{"formula": "Au₂CuIn₂Sn", "sg": "P4̄m2, no. 115", "case": "Cd_In defect (4-fold site), 1 in 8", "xc": "r2SCAN+SOC", "density of states N(E) averaged over approximately E_F ± 0.4 eV [states/eV per atom]": 0.360}
{"formula": "BaCuSF", "sg": "P4/nmm", "case": "(100) surface, 4.0 Å film", "measured": "bulk BaCuSF (P4/nmm): band gap 3.2 eV (optical measurement)", "xc": "HSE06 hybrid DFT", "calculated direct gap E_g,dir [eV]": 2.171}